{"formula": "rhombohedral ordered Rb₁.₅K₁.₅AgO", "sg": "R-3m", "xc": "HSE06 hybrid DFT", "calculated energy gap [eV]": 1.21}
{"formula": "rhombohedral antimony sulfobromide", "sg": "R-3m", "xc": "rev-vdW-DF2", "calculated energy gap [eV]": 0.86, "experimental value": "SbSBr (Pnma): band gap = 2.22 eV"}
{"formula": "hexagonal TlB₂F₇", "sg": "P-6m2", "xc": "r2SCAN0", "calculated energy gap [eV]": 8.20}
{"formula": "rhombohedral RbBr₇", "sg": "R-3m", "xc": "DD-r2SCANH with spin-orbit coupling", "calculated energy gap [eV]": 2.37}
{"formula": "NaFeO2", "sg": "P3121", "xc": "r2SCAN+U", "calculated energy gap [eV]": 3.51}
{"formula": "HgSO4", "sg": "C2", "xc": "r2SCANh", "calculated energy gap [eV]": 3.50, "experimental value": "HgSO4 (Pmn21): band gap = 4.13 eV (298 K, UV-Vis-NIR transmittance)"}
{"formula": "K2MgH4", "sg": "I4/mmm", "xc": "HSE06 hybrid DFT", "calculated energy gap [eV]": 4.51}
{"formula": "tetragonal phosphorus oxynitride", "sg": "P4₁", "xc": "HSE06 hybrid DFT", "calculated energy gap [eV]": 7.24}
{"formula": "monoclinic antimony(III) oxyfluoride", "sg": "Cc", "xc": "GGA-PBE", "calculated energy gap [eV]": 3.40}
{"formula": "orthorhombic NaSiBO₄", "sg": "Pca2₁", "xc": "DD-r2SCANH", "calculated energy gap [eV]": 10.14}
{"formula": "tetragonal KSrFeH₇", "sg": "P-4", "case": "no spin", "xc": "r2SCAN meta-GGA", "calculated energy gap [eV]": 1.99}
{"formula": "elpasolite Rb2KScF6", "sg": "Fm-3m", "xc": "HSE06 hybrid DFT", "calculated energy gap [eV]": 8.67}
{"formula": "hexagonal Sr₃AlN₃", "sg": "P6₃/m", "xc": "HSE06 hybrid DFT", "calculated energy gap [eV]": 1.41}
{"formula": "TlLuF6", "sg": "P-6", "xc": "DD-r2SCANH with spin-orbit coupling", "calculated energy gap [eV]": 7.44}
{"formula": "Ba2OSe", "sg": "P4/nmm", "xc": "HSE06 hybrid DFT", "calculated energy gap [eV]": 3.07}
{"formula": "Sc2Sb3Te3Br9", "sg": "P31m", "xc": "r2SCAN+rVV10", "calculated energy gap [eV]": 1.41}
{"formula": "Tl5Se2Cl", "sg": "I4/mcm", "xc": "r2SCAN+rVV10", "calculated energy gap [eV]": 0.23}
{"formula": "hexagonal silver trifluoride", "sg": "P6₁22", "xc": "r2SCAN meta-GGA", "calculated energy gap [eV]": 0.68}
{"formula": "rhombohedral HgSnF₆", "sg": "R-3", "xc": "HSE06 hybrid DFT", "calculated energy gap [eV]": 4.45}
{"formula": "AuScO2", "sg": "P63/mmc", "case": "start: r²SCAN", "xc": "GW (G0W0 from r2SCAN)", "calculated energy gap [eV]": 3.36}
{"formula": "Rb2Al2H3", "sg": "Pmma", "xc": "HSE06 hybrid DFT", "calculated energy gap [eV]": 0.00}
{"formula": "monoclinic LiLu₄RhSi₄", "sg": "P2₁/m", "xc": "GGA-PBE", "calculated energy gap [eV]": 0.00}
{"formula": "monoclinic ordered AsSe₀.₅S₀.₅", "sg": "Pc", "xc": "HSE06 hybrid DFT", "calculated energy gap [eV]": 1.29}
{"formula": "SrBi2Te4", "sg": "R-3m", "xc": "HSE06 hybrid DFT", "calculated energy gap [eV]": 1.12}
{"formula": "rhombohedral Ra₅Bi₂O₉Cl₂", "sg": "R-3m", "xc": "HSE06 hybrid DFT", "calculated energy gap [eV]": 1.71}
{"formula": "rhombohedral Ba₄NiRe₂O₁₂", "sg": "R3m", "xc": "r2SCAN+U", "calculated energy gap [eV]": 2.11}
{"formula": "BaCo2O4", "sg": "P21/m", "xc": "r2SCAN+U", "calculated energy gap [eV]": 2.66}
{"formula": "tetragonal KScTa₂O₇", "sg": "I-4m2", "xc": "HSE06 hybrid DFT", "calculated energy gap [eV]": 3.70}
{"formula": "monoclinic UGaGe", "sg": "Cc", "xc": "r2SCAN meta-GGA", "calculated energy gap [eV]": 0.00}
{"formula": "tetragonal Cs₂Tl₃I₇", "sg": "P4/mmm", "xc": "HSE06 hybrid DFT", "calculated energy gap [eV]": 2.14}
{"formula": "hexagonal Y₂NbBe₄S", "sg": "P-6m2", "xc": "r2SCAN meta-GGA", "calculated energy gap [eV]": 0.00}
{"formula": "tetragonal NaAuO", "sg": "I4/mmm", "xc": "r2SCAN meta-GGA", "calculated energy gap [eV]": 1.64}